Computed values

According to GFN1-xTB (tight binding), w-InN has a shear modulus (Hill average) of 28.57 GPa, a Young's modulus (Hill average) of 76.25 GPa, an elastic constant C11 of 118.8 GPa, an elastic constant C12 of 56.96 GPa, an elastic constant C13 of 52.34 GPa and an elastic constant C33 of 131.0 GPa. Experiment gives it a C12 of 104 GPa (wurtzite, 300 K). Experiment gives InN (P63mc) a C11 of 225 GPa (film, grazing-incidence inelastic x-ray scattering), a C13 of 108 GPa (film, grazing-incidence inelastic x-ray scattering) and a C33 of 265 GPa (film, grazing-incidence inelastic x-ray scattering).
At the PET-OMAD-S (machine-learned potential) level, C$_3$NZr$_4$ (Pm-3m) shows a shear modulus (Hill average) of 153.7 GPa, a Young's modulus (Hill average) of 374.4 GPa, an elastic constant C11 of 490.5 GPa, an elastic constant C12 of 86.53 GPa, an elastic constant C44 of 127.9 GPa and a Poisson's ratio (Hill average) of 0.218.
According to PET-MAD-S 1.6 (machine-learned potential), ordered Ta$_{0.5}$Nb$_{0.5}$C (P4/mmm) has a shear modulus (Hill average) of 134.1 GPa, a Young's modulus (Hill average) of 337.9 GPa, an elastic constant C11 of 401.9 GPa, an elastic constant C12 of 231.9 GPa, an elastic constant C13 of 67.75 GPa and an elastic constant C33 of 574.8 GPa.
At the SevenNet-0+D3(BJ) (machine-learned potential) level, Hf$_2$MgO$_5$ (Cmcm) shows a shear modulus (Hill average) of 59.16 GPa, a Young's modulus (Hill average) of 156.2 GPa, a Poisson's ratio (Hill average) of 0.320, a longitudinal speed of sound in a polycrystal of 5.567 km/s, a transverse speed of sound in a polycrystal of 2.863 km/s and an elastic Debye temperature of 403.2 K.
According to DFT (r2SCAN), F$_2$HfS (P4/mmm) has a shear modulus (Hill average) of 48.65 GPa, a Young's modulus (Hill average) of 126.2 GPa, an elastic constant C11 of 255.6 GPa, an elastic constant C12 of 11.59 GPa and an elastic constant C13 of 14.14 GPa.
According to DFT (PBE), h-MgO (P6$_3$/mmc) has a shear modulus (Hill average) of 62.78 GPa, a Young's modulus (Hill average) of 161.6 GPa and an energy relative to the rocksalt structure of 37.00 meV/atom. Experimentally, MgO (Fm-3m) has a shear modulus of 128 GPa (recommended reference value G0, fully dense) and a Young's modulus of 303.4 GPa (ceramic).
According to SevenNet-l3i5 (machine-learned potential), CuPtTa$_2$ (P4/mmm) has a shear modulus (Hill average) of 35.58 GPa, a Young's modulus (Hill average) of 100.4 GPa, an elastic constant C11 of 205.5 GPa, an elastic constant C12 of 190.7 GPa, an elastic constant C13 of 162.6 GPa and an elastic constant C33 of 260.0 GPa.
At the MACE-MPA-0 (machine-learned potential) level, Co$_6$Ge$_3$NbSi$_3$ (P6mm) shows a shear modulus (Hill average) of 84.22 GPa, a Young's modulus (Hill average) of 219.8 GPa, an elastic constant C11 of 293.8 GPa, an elastic constant C12 of 129.7 GPa, an elastic constant C13 of 110.3 GPa and an elastic constant C33 of 414.6 GPa.
At the DFT (PBEsol) level, ScLuF6 (P2/m) shows a shear modulus (Hill average) of 43.96 GPa, a Young's modulus (Hill average) of 114.8 GPa, a Poisson's ratio (Hill average) of 0.306, a longitudinal speed of sound in a polycrystal of 5.393 km/s, a transverse speed of sound in a polycrystal of 2.853 km/s and an elastic Debye temperature of 405.5 K.
At the MACE-MPA-0 (machine-learned potential) level, MgCuAl<sub>4</sub>O<sub>8</sub> (#216) shows a shear modulus (Hill average) of 86.12 GPa, a Young's modulus (Hill average) of 222.8 GPa, an elastic constant C11 of 251.7 GPa, an elastic constant C12 of 144.3 GPa, an elastic constant C44 of 118.2 GPa and a Poisson's ratio (Hill average) of 0.294.
According to MACE-MPA-0 (machine-learned potential), ordered MgS$_{0.2}$Te$_{0.8}$ (R3m) has a shear modulus (Hill average) of 13.56 GPa, a Young's modulus (Hill average) of 36.66 GPa, an elastic constant C11 of 63.71 GPa, an elastic constant C12 of 32.97 GPa, an elastic constant C13 of 26.81 GPa and an elastic constant C33 of 70.30 GPa.
At the SevenNet-l3i5 (machine-learned potential) level, Li$_2$Se$_2$V (P-4m2) shows a shear modulus (Hill average) of 12.79 GPa, a Young's modulus (Hill average) of 33.68 GPa, an elastic constant C11 of 43.79 GPa, an elastic constant C12 of 25.55 GPa, an elastic constant C13 of 22.51 GPa and an elastic constant C33 of 47.03 GPa.
According to DFT (LDA), β-GaSe has a shear modulus (Hill average) of 20.05 GPa, a Young's modulus (Hill average) of 50.24 GPa, an elastic constant C11 of 102.0 GPa, an elastic constant C12 of 28.57 GPa and an elastic constant C13 of 11.82 GPa.
At the PBE+D4 level, AlAs$_2$Ga$_2$N (I-4m2) (remark: doubtful) shows a shear modulus (Hill average) of 46.14 GPa, a Young's modulus (Hill average) of 118.2 GPa, an elastic constant C11 of 161.3 GPa, an elastic constant C12 of 42.28 GPa, an elastic constant C13 of 65.96 GPa and an elastic constant C33 of 138.8 GPa.
According to PET-OMat-S (machine-learned potential), PtPd2NiSi4 (Pm) has a shear modulus (Hill average) of 58.63 GPa and a Young's modulus (Hill average) of 155.9 GPa.
At the MACE-MPA-0+D3(BJ) (machine-learned potential) level, Al$_2$InO$_6$Sc (R3) shows a shear modulus (Hill average) of 101.2 GPa, a Young's modulus (Hill average) of 254.8 GPa, an elastic constant C11 of 372.5 GPa, an elastic constant C12 of 159.8 GPa, an elastic constant C13 of 92.16 GPa and an elastic constant C33 of 229.0 GPa.